Simulation summary

| Formula | Symmetry | System | Theory | Remark | Result | experiment |
|---|---|---|---|---|---|---|
| GaInBN3 | Cmcm | - | LDA | - | calculated band gap 0.75 eV | - |
| InLiO | P4/mmm | - | LDA | - | volume 12.7 Å³/atom | - |
| Sn4ZrSe10 | P-3m1 | - | rVV10 | doubtful: it includes the strain energy of another functional's geometry | formation energy -0.49 eV/atom | - |
| K2OsBr6 | Fm-3m | - | r²SCAN | - | volume 30.8 Å³/atom | volume 30.35 Å³/atom (diffraction) |
| CdZnW2O8 | P2 | under biaxial strain of +0.8% in the (100) plane | PBEsol+U | - | energy relative to the unstrained cell 0.882 meV/atom; mean in-plane stress, positive in tension 1.694 GPa | - |
| La6AgIn | P-6m2 | - | PBEsol | - | formation energy -0.17 eV/atom | - |
| CuZr | Cm | +2.4% uniaxial strain along [100] | RPBE | - | calculated band gap 0.00 eV | - |
| lithium zinc thiophosphate (LiZnPS4) | I-4 | P = 0.5 GPa | PBE | - | static dielectric constant 7.8 | - |